DFT results

With PBEsol, we obtain for a nanosheet of BiO₄S₄Ta₂Y a mean distance to the closest neighbouring atom of 2.198 angstrom, a separation of the outermost nuclei along the surface normal of 2.568 angstrom, a lattice parameter along the a axis of 6.802 angstrom, a b lattice parameter of 12.57 angstrom and a mean Y-site bond distance (CN = 3) of 2.338 angstrom.
Calculations on Fe₂HfV in Fm-3m, no. 225 with PBEsol yield a mean atomic volume of 13 Å3/atom.
Calculations on S₃SeSn₄ in R-3m, no. 166 (external pressure of 1.5 GPa) with PET-OMAD-S (machine-learned potential) yield a mean atomic volume of 24 Å3/atom.
Calculations on CoMnNiPt in Pmm2, no. 25 ((100) biaxial strain, ε∥ = +1%, ε⊥ = 0) with LDA yield an average DOS within approximately ±0.2 eV of the Fermi level of 1.288 states/eV per atom, a mean Fermi velocity ⟨vF⟩ of 2.101 10⁵ m/s, a spin polarisation near the Fermi level of -9.09 % and a max. atomic spin moment ms of 3.183 μ_B.
Calculations on B₂MnTa in Amm2, no. 38 (ε_biax = +1.5% in the (010) plane) with vdW-DF-C09 yield a net magnetization of 0.4 μB/atom.
With r2SCAN, we obtain for Ti3W3Ir2 in Pmm2 a calculated E_gap of 0.0 eV.
Calculations on GaIn₅N₆ in P-6m2, no. 187 with PET-OMat-S (machine-learned potential) (remark: without LO-TO splitting) yield a highest optical phonon frequency at Γ of 528 cm-1.
With PBE+U, we obtain for AgF₆Mn₃O₂ in P2₁/c, no. 14 a net magnetization of 1.0 μB/atom.
With PBE, we obtain for AuCdSn2 in P-6m2 (P-6m2 order with 25% unlike pairs) a mean atomic volume of 26 Å3/atom.
Calculations on a nanosheet of NbOTe (same cell size and shape as NbOSe) with PBEsol yield a mean distance to the closest neighbouring atom of 2.307 angstrom, a separation of the outermost nuclei along the surface normal of 3.041 angstrom and a mean Te-site bond distance (CN = 4) of 2.848 angstrom.
With r2SCAN, we obtain for HfO₈Ta₃ in C2/m, no. 12 an average DOS within approximately ±0.4 eV of the Fermi level of 0.403 states/eV per atom.
With PBE, we obtain for stannite-type Cu₂FeGeS₄ (+0.8% axial strain in the [001] direction) (remark: not the ground state) an avg. transverse strain εT of -0.279 %.
With GW (G0W0 from PBE), we obtain for Li2O in Fm-3m (+3.6% biaxial strain in the (110) plane, other dimensions held) a calculated minimum direct band gap of 7.192 eV.
Calculations on CaF₄Mn in I4/mcm, no. 140 (ε_biax = +2.4% in the (001) plane) with PBE yield a softest optical mode frequency at q = 0 (negative if unstable) of -73.06 cm-1.
Calculations on Bi₆NaY in P4/mmm, no. 123 (ε_biax = -3% in the (001) plane) with revPBE (remark: doubtful) yield an elastic strain energy of 1.939 meV per atom.
With PET-OMat-S (machine-learned potential), we obtain for CoCuNb₂ in Pm, no. 6 a bulk modulus B0 of 181 GPa.
With GFN1-xTB (tight binding), we obtain for Ga3P2As in P3m1 (remark: without LO-TO splitting) a highest optical phonon frequency at Γ of 327 cm-1.
Calculations on HgSSeZn in Pmm2, no. 25 (ε_biax = -1.5% in the (001) plane) with r2SCAN yield an elastic strain energy of 2.187 meV per atom and a mean in-plane stress σ∥ (positive = tensile) of -0.949 GPa.
With MACE-MPA-0 (machine-learned potential), we obtain for Mg2Ni3P in R-3m a mean atomic volume of 13 Å3/atom.
Calculations on Ge2SnN4 in P21/m with PBEsol (remark: doubtful) yield a hole conductivity effective mass (directional harmonic mean) of 4.746 m₀.
In the lab, GaN (P63mc) at ambient pressure shows a band gap of 3.34 eV. Calculations on GaN in P6₃/mmc, no. 194 (external pressure of 3 GPa) with GW (G0W0 from PBE) yield a calculated minimum direct band gap of 2.845 eV.
Calculations on Cd₆S₂SeTe₃ in Cm, no. 8 (ε_biax = -1% in the (001) plane) with LDA yield a mean atomic volume of 29 Å3/atom.
With GFN1-xTB (tight binding), we obtain for MoS₄Ti in Pm, no. 6 a mean atomic volume of 17 Å3/atom.
Calculations on Mg₂O₆SiSn in R3, no. 146 with PBEsol (remark: doubtful: it includes the strain energy of another functional's geometry) yield an enthalpy of formation of -2.4 eV atom⁻¹.
With rev-vdW-DF2, we obtain for Hf₂Se₆Ta in P-3m1, no. 164 (sheared by +4.5% between the [11-20] and [1-100] axes) a calculated E_gap of 0.0 eV.
Calculations on La₂Li₂PbSi₂ in Cmc2₁, no. 36 with PBEsol yield a D_calc of 5.862 g/cm³, a mean distance to the closest neighbouring atom of 2.769 angstrom, a lattice parameter along the a axis of 4.530 angstrom, a b lattice parameter of 19.30 angstrom, a unit cell dimension c of 7.192 angstrom and a mean Pb-site bond distance (CN = 3) of 2.683 angstrom.
Calculations on CGeSn₂ in P3m1, no. 156 with PET-OMat-S (machine-learned potential) yield a bulk modulus B0 of 62 GPa.
Calculations on BaHf₂O₆Sr in P4/mmm, no. 123 (ε_biax = -1% in the (001) plane) with PBE yield a calculated E_gap of 3.6 eV.
As measured, SeZn (F-43m) has a volume of 22.76 Å³/atom (diffraction). Calculations on SeZn with Stillinger-Weber (force field) yield a mean atomic volume of 23 Å3/atom.
Calculations on CMo₂N₃Ru₂ in P3m1, no. 156 with MACE-MPA-0 (machine-learned potential) yield an enthalpy of formation of 0.1 eV atom⁻¹.
With PET-OMat-S (machine-learned potential), we obtain for CrO₄W in P-42₁m, no. 113 (remark: doubtful: it relaxed to a cell whose proportions differ from the given one's by over 8%; without LO-TO splitting) a highest optical phonon frequency at Γ of 760 cm-1.
As measured, Mo2O8Zr (C2/c) has a volume of 13.00 Å³/atom (diffraction). Calculations on Mo₂O₈Zr in C2/c, no. 15 with PBE yield a mean atomic volume of 13 Å3/atom.